When Ru₃TaTi₂ (P4/mmm) is calculated with PET-OMAD-S (machine-learned potential), the bulk modulus is 219 GPa. We ran HSE06 hybrid DFT on CsNaSe (P6̄m2) and found that its formation energy is -1.13 eV per atom. When AlAsBi₃Ga₃ (Pm) (in the unit cell of Ga₃AlSb₃As) is calculated with rVV10, the density of states within about 0.2 eV of the Fermi level is 0.077 states/eV per atom. We ran DFT (PBEsol) on Ba₄PoTe₃ (Pm3̄m) (+2.4% biaxial strain parallel to (001)) (remark: without LO-TO splitting) and found that its highest zone-center phonon is 103 cm⁻¹. When O₆PPbPt (P312) is calculated with MACE-MPA-0 (machine-learned potential), the elastic constant C44 is 32.83 GPa, the Poisson's ratio (Hill average) is 0.279, the longitudinal speed of sound in a polycrystal is 4.497 km/s, the transverse speed of sound in a polycrystal is 2.492 km/s and the elastic Debye temperature is 349.5 K. We ran HSE06 hybrid DFT on kesterite Cu₂GeTe₄Zn (-0.5% biaxial strain parallel to (001)) and found that its volume is 27.4 Å³ per atom. We ran r2SCAN meta-GGA on vacancy-ordered double perovskite cesium hexachloroplumbate(IV) and found that its volume is 32.5 Å³ per atom. In experiments on it, the volume is 31.39 Å³/atom (diffraction). When MgVO2 (C2/m) (-1% uniaxial strain along [100]) is calculated with HSE06 hybrid DFT, the magnetic moment is 0.00 μB per atom. We ran HSE06 hybrid DFT on Cu₂GaScSe₄ (I4̄2m) and found that its electron effective mass is 0.72 electron masses. We ran DFT (PBEsol) on Pb₃S₃Se₂Sn₂ (R3̄m) and found that its lowest optical phonon at the zone centre (negative if imaginary) is 34.59 cm⁻¹. We ran PET-OMAD-S (machine-learned potential) on BaO₈Ta₂Ti (P3̄m1) and found that its elastic constant C44 is 20.38 GPa, its Poisson's ratio (Hill average) is 0.330, its longitudinal speed of sound in a polycrystal is 4.318 km/s, its transverse speed of sound in a polycrystal is 2.173 km/s and its elastic Debye temperature is 283.1 K. We ran r2SCAN meta-GGA on zircon-type yttrium orthovanadate and found that its volume is 13.3 Å³ per atom. Measurements on it find a volume of 13.28 Å³/atom (diffraction). When Bi₂GeSe₄ (R3m) is calculated with DFT-LDA, the bulk modulus is 40 GPa. When Si₅Sn (I4̄m2) (under 1.5 GPa pressure) is calculated with r2SCAN meta-GGA, the lowest optical phonon at the zone centre (negative if imaginary) is 90.67 cm⁻¹, the mean lattice thermal conductivity at 300 K is 50.09 W/(m K), the lattice thermal conductivity across the c axis at 300 K is 58.24 W/(m K) and the mean lattice thermal conductivity at 300 K with a single isotope of each element is 54.83 W/(m K). When MgNiP (I4/mmm) is calculated with DFT (PBEsol), the bulk modulus is 115 GPa. When Ag₂Mn (P4/nmm) is calculated with optB88-vdW (remark: not the ground state), the density of states within about 0.2 eV of the Fermi level is 0.430 states/eV per atom and the largest spin moment on one atom is 3.260 μB.